DFT results

- tetragonal ordered In0.75Ga0.25N (I-42m, no. 121): GFN1-xTB (tight binding) volume 16.0 Å³/atom
- Pd7Sn (Fm-3m): rev-vdW-DF2 average DOS within approximately ±0.2 eV of the Fermi level 1.239 states/eV per atom
- fergusonite LaNbO4 (C2/c): DFT-PBEsol minimum optical phonon frequency ω_min at the Γ point (imaginary modes negative) 111.3 cm^-1, average high-frequency dielectric constant 4.926, static refractive index n(0) averaged over directions 2.220; vs lab value: refractive index 2.187 (fergusonite, single crystal, greatest principal value)
- tetragonal PtCd3 (P4/mmm, no. 123), at the lattice parameters of PtAu3: DFT-HSE06 average DOS within approximately ±0.2 eV of the Fermi level 0.260 states/eV per atom
- monoclinic YBS3 (C2/m, no. 12), +1.5% biaxial strain parallel to (001): DFT-HSE06 volume 18.4 Å³/atom
- orthorhombic NiPt3 (Pmmm, no. 47): BLYP net spin moment 0.33 μ_B/atom
- Sr7CaAs4 (C2/m): PET-OMat-S (machine-learned potential) bulk modulus 27 GPa
- monoclinic Sr2In2O2Te3 (C2/m, no. 12), at the lattice parameters of Sr2Bi2O2Te3: HISS computed energy gap 1.00 eV
- Pd3Au2Sn (P2/m): DFT-r2SCAN average DOS within approximately ±0.4 eV of the Fermi level 0.303 states/eV per atom, highest Gamma-point phonon wavenumber of the calculated cell 184.6 cm^-1
- rhombohedral Au8SeF6 (R-3, no. 148), at the lattice parameters of Au8SF6: DFT-r2SCAN minimum optical phonon frequency ω_min at the Γ point (imaginary modes negative) -33.54 cm^-1
- orthorhombic Ni5AuPd2 (Cmmm, no. 65): DFT-PBEsol average DOS within approximately ±0.4 eV of the Fermi level 1.473 states/eV per atom, degree of spin polarisation around EF -61.02 %, G_VRH 77.30 GPa, Young's modulus E in the Hill approximation 206.3 GPa, highest Gamma-point phonon wavenumber of the calculated cell 277.0 cm^-1, largest local magnetic moment (spin contribution) 0.772 μ_B
- orthorhombic CdSn3O4 (Amm2, no. 38), +2% biaxial strain parallel to (001): HSE06+D3(BJ) minimum optical phonon frequency ω_min at the Γ point (imaginary modes negative) 76.90 cm^-1
- rhombohedral InBP2 (R3m, no. 160): PET-OMAD-S (machine-learned potential) minimum optical phonon frequency ω_min at the Γ point (imaginary modes negative) 101.8 cm^-1
- monoclinic Rb4HClBr2 (P2/m, no. 10): optB88-vdW θD^el 160.4 K
- Na2LaScSeS3 (Pm), +2% biaxial strain in the (010) plane: DFT-PBEsol minimum optical phonon frequency ω_min at the Γ point (imaginary modes negative) 58.50 cm^-1, average high-frequency dielectric constant 5.965, static refractive index n(0) averaged over directions 2.442
- Ta2Se3 (P21/m), +1.2% biaxial strain in the (100) plane: DFT-HSE06 computed energy gap 0.00 eV
- TiO2-II (Pbcn), -1.2% uniaxial strain along [010]: DFT-PBEsol volume 10.1 Å³/atom; vs lab value: unstrained TiO2 (P42/mnm): volume 10.39 Å³/atom (diffraction)
- NiCN2 (P-6m2), at 4 GPa: DFT-HSE06 net spin moment 0.00 μ_B/atom
- PbSn2ZnS4 (Cm), -3% biaxial strain in the (100) plane: DFT-PBEsol volume 23.4 Å³/atom
- orthorhombic WMoIrCo (Pmmm, no. 47), at the lattice parameters of WMoIrPt: DFT-HSE06 (remark: without LO-TO splitting) maximum zone-center phonon frequency (no LO-TO splitting) 236 cm^-1
- TiTa3C2P2 (P3m1): MACE-MPA-0 (machine-learned potential) bulk modulus 250 GPa
- monoclinic MgSnP2O8 (C2/m, no. 12): DFT-PBEsol minimum optical phonon frequency ω_min at the Γ point (imaginary modes negative) 143.4 cm^-1, average high-frequency dielectric constant 3.107, static refractive index n(0) averaged over directions 1.763
- trigonal Hf6N2O (P-31m, no. 162): r²SCAN+rVV10 volume 15.1 Å³/atom
- orthorhombic SiO2 (silicon dioxide) (C222_1, no. 20), applied [100]–[010] shear of +1.2%: MACE-MPA-0 (machine-learned potential) E_strain 0.158 meV atom⁻¹, shear component of the stress tensor 0.259 GPa